Calculated properties

GGA-PBEsol gives PtNiGe2 (Pmc21) (+3.6% biaxial strain in the (001) plane) a DOS within ~0.2 eV of E_F of 0.383 states/eV per atom and an average in-plane stress (tensile positive) of 4.587 GPa. GGA-PBE predicts that MgCdTe2 (P-4m2) ([001] axis strained uniaxially by -2.4%) has an a-axis lattice constant of 4.695 angstrom, a lattice constant c of 6.376 angstrom, a mass per unit volume of 4.631 g/cc, an average nearest-neighbor distance ⟨d_NN⟩ of 2.825 angstrom, a shortest bond length from Te to its first coordination sphere of 2.812 angstrom and a largest Te–ligand distance in the first coordination shell of 2.863 angstrom. revPBE predicts that Fe3Co4 (R-3m) ([11-20] axis strained uniaxially by +2.4%) has a DOS within ~0.2 eV of E_F of 1.651 states/eV per atom. PET-OMat-S (machine-learned potential) predicts that Rb2AgSb (Cmcm) (ε_biax = +1.6% in the (100) plane, all other strains zero) has a strain energy E_s of 2.335 meV/atom and an average in-plane stress (tensile positive) of 0.577 GPa. GGA-PBEsol predicts that HfWC2 (Fd-3m) has a DOS within ~0.4 eV of E_F of 0.331 states/eV per atom. GGA-PBEsol gives Al2PAs (R3m) a softest optical mode frequency at q = 0 (negative if unstable) of 85.49 1/cm. PET-OMat-S (machine-learned potential) predicts that GaAl3N4 (P-43m) (biaxially strained by -1.6% in the (001) plane) has a strain energy E_s of 5.094 meV/atom and an average in-plane stress (tensile positive) of -4.787 GPa. r²SCAN predicts that scheelite-type silver perrhenate (ε_biax = +3.6% in the (100) plane, all other strains zero) has a theoretical lowest direct band-gap energy E_dir of 2.618 eV. optB88-vdW predicts that Ge2Si3 (R-3m) has an atomic volume of 22 Å³ per atom. GGA-PBE gives magnesium germanium nitride (P3m1) (biaxially strained by -0.5% in the (0001) plane) a strain perpendicular to the (0001) plane of 0.224 %. DFT-LDA predicts that Zn4ZrP2As2 (P4/mmm) has an atomic volume of 19 Å³ per atom. HSE06@PBE predicts that Mg4SeTe3 (P3m1) has a theoretical band gap of 2.7 eV. PET-OMat-S (machine-learned potential) gives Fe5Mn3Pt2 (R-3m) a softest optical mode frequency at q = 0 (negative if unstable) of 80.09 1/cm. PBE+D3(BJ) predicts that CdSnPBi (R3m) has an incompressibility of 40 GPa. GGA-PBE predicts that CdHfBi2 (R-3m) has a softest optical mode frequency at q = 0 (negative if unstable) of 14.00 1/cm. LAK predicts that LuGe2TaO6 (P4/mmm) (constrained to the TiGe2TaO6 lattice) (remark: doubtful: the gap is so narrow that the bands may be crossed or inverted) has a theoretical lowest direct band-gap energy E_dir of 0.067 eV. r²SCAN predicts that CuSnO3 (R-3) has an atomic volume of 11 Å³ per atom. GGA-PBEsol predicts that YCd2InO5 (P63/mmc) has an effective mass of electrons of 0.21 m_0. r²SCAN+rVV10 gives manganese dibromide (C2/m) (biaxially strained by -0.8% in the (001) plane) an atomic volume of 26 Å³ per atom. GGA-PBE predicts that GeBiTe2 (R-3m) has an atomic volume of 31 Å³ per atom. PW91 predicts that B2 ruthenium aluminide (Pm-3m) has an atomic volume of 14 Å³ per atom. Experiment gives RuAl (Pm-3m) a volume of 13.39 Å³/atom (diffraction). PET-OMat-S (machine-learned potential) predicts that CuZnO2 (P-4m2) (biaxially strained by +1% in the (001) plane) has an atomic volume of 12 Å³ per atom. GGA-PBE predicts that YNbMo2 (P2/m) has a DOS within ~0.2 eV of E_F of 1.039 states/eV per atom. SevenNet-l3i5 (machine-learned potential) gives Cd2SO4 (P2/c) (remark: doubtful: it relaxed to a cell whose proportions differ from the given one's by over 8%) an atomic volume of 18 Å³ per atom. GGA-PBE gives CaF2-type nickel disilicide (P = 16 GPa) an a-axis lattice constant of 5.292 angstrom, a mass per unit volume of 5.148 g/cc, an average nearest-neighbor distance ⟨d_NN⟩ of 2.291 angstrom, a shortest bond length from Ni to its first coordination sphere of 2.291 angstrom, a largest Ni–ligand distance in the first coordination shell of 2.291 angstrom and a (V − V_0)/V_0 of -8.479 %. As measured, NiSi2 (Fm-3m) at ambient pressure has a density of 4.83 g/cm³. As measured, NiSi2 (fluorite, Fm-3m) at ambient pressure has a = 5.395 Å. PBE+D3(BJ) gives tetragonal stannous oxide (biaxially strained by +1.6% in the (001) plane) an atomic volume of 18 Å³ per atom. When unstrained SnO (P4/nmm) is measured, the volume is 17.48 Å³/atom (diffraction). revPBE+D3 predicts that Mg2SnGeO6 (R3) ([11-20] axis strained uniaxially by +2%) has a theoretical band gap of 2.9 eV. PET-OMat-S (machine-learned potential) gives InGaAl4Sb6 (P3m1) a softest optical mode frequency at q = 0 (negative if unstable) of 26.66 1/cm. PBE+D3(BJ) gives InGa3Se3S (P3m1) (biaxially strained by -2.4% in the (0001) plane) an a-axis lattice constant of 3.697 angstrom, a lattice constant c of 16.22 angstrom, a mass per unit volume of 5.130 g/cc, an average nearest-neighbor distance ⟨d_NN⟩ of 2.469 angstrom, a shortest bond length from S to its first coordination sphere of 2.376 angstrom and a largest S–ligand distance in the first coordination shell of 2.376 angstrom. GGA-PBE predicts that ScPb2NbO6 (Amm2) has an a-axis lattice constant of 8.107 angstrom, a b lattice parameter of 5.888 angstrom, a lattice constant c of 6.024 angstrom, a mass per unit volume of 7.487 g/cc and an average nearest-neighbor distance ⟨d_NN⟩ of 2.042 angstrom. PET-OMat-S (machine-learned potential) predicts that zinc-blende ZnSe (F-43m) (-1% biaxial strain in the (001) plane) has an atomic volume of 23 Å³ per atom. In experiments on unstrained ZnSe (F-43m), the volume is 22.55 Å³/atom (diffraction). rev-vdW-DF2 predicts that Mo4Te7S (Cm) (-1.5% biaxial strain in the (001) plane) has a largest S–ligand distance in the first coordination shell of 2.442 angstrom and a strain perpendicular to the (001) plane of 0.557 %.